formula	symmetry	system	method	computed band-gap energy [eV]	experimental value
PdSn2 intermetallic	Fm-3m, No. 225	ε_[001] = +3%, uniaxial	PBEsol	0.00	unstrained PdSn2 (phase not stated): band gap = 0 eV (a metal, no gap)
RbLi2BiBr3Cl3	P1, No. 1	ε_biax = +0.5% in the (100) plane	HSE06	4.50	-
hafnia	Pca21, No. 29	+2.4% shear deformation between [100] and [010]	HSEsol	5.88	unstrained HfO2 (amorphous): band gap = 5.7 eV (electron energy loss spectroscopy)
Zr2TiAg	P4/mmm	-	HSE06	0.00	-
hafnium niobium oxide (HfNbO4)	I-4m2, No. 119	P = 8 GPa	AM05	0.00	-
GeSi2	P-3m1	+3% biaxial strain in the (0001) plane	evGW0@r2SCAN	0.87	-
scandium aluminum tantalum oxide (ScAlTa2O8)	P2/m, No. 10	-	SCAN	2.72	-
h-BN-type magnesium oxide	-	ε_biax = -1.5% in the (11-20) plane	mBJ	5.86	unstrained MgO (Fm-3m): band gap = 7.7 eV (direct, optical)
Mg3HgSe4	R-3m	-	PBEsol+D3(BJ)	0.34	-
Hf2ZrPtSe7Te	Pm, No. 6	-	HSE12	0.51	-
Na2Li2SSe	P4mm	-	HSE06	3.74	-
Au2CuSbSe4	I-42m, No. 121	P = 1 GPa	r2SCAN	0.00	-
rubidium carbide (RbC)	Immm, No. 71	-	PBE0	5.13	-
tantalum molybdenum nitride (TaMo2N)	C2/m, No. 12	-	HSE06	0.00	-
LuCN2F	Cmcm, No. 63	-	PBEsol	2.83	-
copper zinc zirconium selenide (Cu2ZnZrSe4)	I-42m, No. 121	+4.5% shear deformation between [001] and [100]	HSE06	1.78	-
cesium rubidium indium iodide (CsRb2InI6)	R3, No. 146	-	PBEsol	1.95	-
Hf3Zr	Pmm2	on the lattice of Sc3Zr	HSE06	0.00	-
rhombohedral LaAlO3	R-3c	-	HSE06	5.31	band gap = 5.6 eV (single crystal, optical measurement)
Si2Sb2TeSe5	P1, No. 1	-	r2SCAN+D3(BJ)	0.82	-
potassium sodium indium iodide (KNaIn2I4)	P2/m, No. 10	-	LDA	2.04	-
cesium lanthanum indium iodide (CsLaIn2I6)	R3, No. 146	+1.6% (0001) biaxial strain, out-of-plane dimension fixed	HSE06	3.19	-
rubidium cesium niobium sulfide (Rb2CsNbS4)	I-42m, No. 121	-	HSE06	3.48	-
monoclinic silicon arsenide	C2/m, No. 12	P = 6 GPa	rVV10	0.51	SiAs (C2/m) at ambient pressure: band gap = 1.45 eV (powder, diffuse reflectance)